formula; symmetry; case; theory; remark; result; measured
GeRuO₄; I4₁md; -; r2SCAN; -; formation energy per atom -1.5 eV/atom; -
CoTa₂; Fd3̄m; -; r2SCAN; -; theoretical bandgap 0.0 eV; CoTa2 (C16, I4/mcm): band gap = 0 eV (a metal, no gap)
VCrBO₇; P1; no spin; r2SCAN+U; -; volume 14 Å3/atom; -
Cu₂CO₃Br₂; C2; -; HSE06; -; theoretical bandgap 2.2 eV; -
β-TiLi₂O₃; -; -; r2SCAN+U; -; formation energy per atom -2.9 eV/atom; formation enthalpy = -2.886 eV/atom (298.15 K, National Bureau of Standards selected value)
CrO₂; C2/m; -; r2SCAN+U; -; magnetic moment per atom 0.7 Bohr magnetons per atom; CrO2 (P42/mnm): saturation moment per atom = 0.7 μB
NaBaW2O6; P4/mmm; -; r2SCAN; the magnetic order is undecided; "largest site-resolved magnetic moment 0.14 μB; saturation magnetization 0.00 T; modulus of the electron spin polarization P(EF) 0.0 %; magnetic energy difference ΔE = E_other − EFM (lowest-energy other order) -1.5 meV per magnetic atom"; -
CuZnAl4Sb5; I-4; -; r2SCAN; -; volume 27 Å3/atom; -
InAl3O6; R32; -; PBE; -; theoretical bandgap 3.5 eV; -
wurtzite MnO; -; -; r2SCAN+rVV10; -; "largest site-resolved magnetic moment 3.86 μB; saturation magnetization 0.00 T; magnetic energy difference ΔE = E_other − EFM (lowest-energy other order) -238 meV per magnetic atom"; MnO (Fm-3m): ordered moment = 4.58 μB (for Mn)
CsLaRhH5; P4/nmm; -; r2SCAN; -; "density 4.71 g/cm3; formation energy ΔEcp relative to the most competing phases 33 meV atom⁻¹; energy of cohesion 3.23 eV/atom"; -
rhombohedral Fe₁₇Gd₂; -; -; PBE; -; theoretical bandgap 0.0 eV; -
delafossite LuAgO₂; -; -; HSE06; -; theoretical bandgap 3.5 eV; -
CsCa2Br5; I4/mcm; start: r²SCAN; GW (G0W0@r2SCAN); -; theoretical bandgap 7.2 eV; -
Sc₂BrCl₂; C2/m; -; r2SCAN+rVV10; -; formation energy per atom -1.9 eV/atom; -
Ni₃(SeO₃)₃·H₂O; P1̄; -; r2SCAN+U; -; theoretical minimum direct energy gap 3.13 eV; -